Simulation summary

In experiments on Ti2O3 (R-3c), the work function is 3.9 eV (single crystal, (10-12) face, UHV cleaved).
Task: estimate the DFT-PBEsol result for the (0001) surface of corundum-type Ti2O3 (space group R-3c) (6.9 Å film).
Answer: workfunction 3.15 eV

Experiment gives CuI (F-43m) a volume of 27.74 Å³/atom (diffraction).
Q: What does r2SCAN+D3(BJ) give for CuI (space group P4/nmm)?
A: The volume per atom is 26.0 Å3/atom.